DFT results

Q: What does MACE-MPA-0+D3(BJ) (machine-learned potential) give for Ga6P5As (Cm)?
A: The volume is 20.6 Å³ per atom.

Q: What does PBE give for monoclinic Ta2PSbS2 (Cm, No. 8)?
A: The formation energy is -0.59 eV per atom.

Q: What does r2SCAN+D3(BJ)+SOC give for a two-dimensional (2D) nanosheet of WSSe (bilayer, parallel stacking, S above a hollow site) (remark: doubtful)?
A: The ionization potential is 4.27 eV.

Task: estimate the r²SCAN result for orthorhombic MnPtTeSe (Pmma, No. 51) ((1,1) superlattice) (remark: not the ground state).
Answer: net magnetic moment 0.97 μB per atom

Task: estimate the LDA result for Bi2ScFeO6 (R3) (2 + 2 superlattice).
Answer: volume 12.7 Å³ per atom

Task: estimate the rev-vdW-DF2 result for a two-dimensional (2D) nanosheet of GeSe (germanium monoselenide) (bilayer, one layer rotated by 180°, Ge directly above Ge).
Answer: calculated band gap 1.00 eV

Task: estimate the PBE result for tetragonal CuPt (P4/nmm, No. 129) ((2,2) superlattice).
Answer: density 15.52 g/cm³, mean distance to the nearest neighbour 2.589 Å, lattice constant a 2.767 Å, lattice constant c 7.227 Å, mean distance from Pt to its 12 nearest neighbours 2.751 Å and mean distance from Cu to its 12 nearest neighbours 2.648 Å
Experimentally, CuPt (rhombohedral mineral, R-3m) has a density of 15.63 g/cm³ (calculated from X-ray cell).

Q: What does PET-OMat-S+D3(BJ) (machine-learned potential) give for hexagonal Ba3NBi (P63/mmc, No. 194)?
A: The volume is 34.1 Å³ per atom.

Q: What does PBE give for AlAg (P4/mmm) (3 + 3 superlattice)?
A: The volume is 17.1 Å³ per atom.
Experimentally, AlAg (R-3m) has a volume of 17.18 Å³/atom (diffraction).

Task: estimate the PBEsol result for trigonal Ti4AlInN2 (P-3m1, No. 164) ((2,2) superlattice).
Answer: volume 13.5 Å³ per atom

Task: estimate the PBEsol result for orthorhombic HfZrSn2O8 (C222, No. 21) (remark: doubtful).
Answer: hole mass (harmonic mean over directions) 2.048 m_e

Q: What does PBEsol give for Na2Ag2TeSe (P4mm) (1 + 1 superlattice)?
A: The volume is 23.0 Å³ per atom.

Q: What does HSE06@PBE give for a two-dimensional (2D) nanosheet of Ga2TeSe (remark: doubtful)?
A: The electron affinity is 3.50 eV.

Task: estimate the LDA result for trigonal CoCu (P-3m1, No. 164).
Answer: net magnetic moment 0.83 μB per atom

Task: estimate the PBE+D3(BJ) result for a two-dimensional (2D) nanosheet of Bi2Se2Te (double layer, interlayer rotation 180°, Se at the Bi top site).
Answer: binding energy of the two layers 0.382 J/m²

Q: What does PBEsol give for orthorhombic MoWGe2Si2 (Amm2, No. 38) ((1,1) superlattice)?
A: The density of states within about 0.4 eV of the Fermi level is 0.188 states/eV per atom.

Task: estimate the GLLB-SC result for trigonal Zr2SSe3 (P3m1, No. 156).
Answer: mean electron effective mass 0.50 electron masses

Q: What does LDA give for a two-dimensional (2D) nanosheet of WSeTe (remark: doubtful)?
A: The ionization potential is 5.53 eV.

Q: What does PBE+D3(BJ) give for a two-dimensional (2D) nanosheet of ZrS2 (zirconium(IV) sulfide)?
A: The ionization potential is 6.39 eV.

Q: What does r²SCAN give for WVO4 (Pnc2)?
A: The net magnetic moment is 0.48 μB per atom.

Q: What does rev-vdW-DF2 give for hexagonal WMoSe2S2 (P-6m2, No. 187) ((2,2) superlattice)?
A: The formation energy is -0.80 eV per atom.

Task: estimate the PBE+D3(BJ) result for a sheet of Bi2SeTe2 (two layers, turned 180°, Te over Bi).
Answer: binding energy of the two layers 0.404 J/m²

Task: estimate the PBEsol result for HgZnSeS (P3m1).
Answer: volume 23.8 Å³ per atom

Task: estimate the PBEsol result for Mg3SbAs (P2/c) (2 + 2 superlattice).
Answer: mean distance from Sb to its 7 nearest neighbours 2.943 Å and mean distance from As to its 7 nearest neighbours 2.775 Å